1. La5Ir2Ag2 (Cmce): DFT-r2SCAN computed band gap 0.0 eV
2. SrAlAmO4 (I4mm): DFT-HSE06 computed band gap 3.0 eV
3. Na2TlIrF8 (Cmmm): DFT-r2SCAN computed band gap 0.5 eV
4. NdFe3(BO3)4 (R32): DFT-HSE06 (remark: 4f levels left out) computed band gap 3.7 eV
5. Cu5O4(PO4)2 (P-1): DFT-HSE06 computed band gap 1.7 eV
6. Cs3AgTe2O8 (P-3m1): DFT-HSE06 computed band gap 3.3 eV
7. Ca2AsN3 (Cmce): DFT-HSE06 computed band gap 4.0 eV
8. C7H2Ag2O6 (C2/c): DFT-HSE06 computed band gap 3.1 eV
9. Cs3Pb2MgF9 (P-3m1): DFT-HSE06 computed band gap 5.5 eV
10. PdPt2Sb2 (R-3m): DFT-HSE06 computed band gap 0.0 eV
11. Rb2UBr4F2 (C2/m): DFT-HSE06 computed band gap 3.4 eV
12. SrYScTe4 (P2/m): r2SCAN+rVV10 computed band gap 0.6 eV
13. BaSr2MnSe4 (Cmcm): r2SCAN+rVV10 computed band gap 2.0 eV
14. Ba3Zn2Bi2Sb2 (C2/m): DFT-HSE06 computed band gap 0.0 eV
15. Ca4PdGa (C2/c): DFT-r2SCAN computed band gap 0.0 eV
16. O3-sodium ferrite: DFT-HSE06 computed band gap 2.9 eV
17. Pb2PdO6 (Pnnm): DFT-HSE06 computed band gap 1.6 eV
18. RhPd4Zn5 (P4/mmm): DFT-r2SCAN computed band gap 0.0 eV
19. K2PdC2 (P-3m1): DFT-r2SCAN computed band gap 1.6 eV [expt.: optical gap = 2.55 eV (at the absorption edge's inflection point, at an unstated temperature, by diffuse reflectance, on a powder)]
20. AgSbP2S6 (P-1): DFT-HSE06 computed band gap 1.9 eV
21. antimony thiophosphate (C222_1): DFT-HSE06 computed band gap 2.6 eV
22. Sr2Mg3Zn2 (C2/m): DFT-r2SCAN computed band gap 0.0 eV
23. Mg5Pd2Sn4 (Pbam): DFT-r2SCAN computed band gap 0.0 eV
24. Pd5Pt2Zn4 (C2/m): DFT-r2SCAN computed band gap 0.0 eV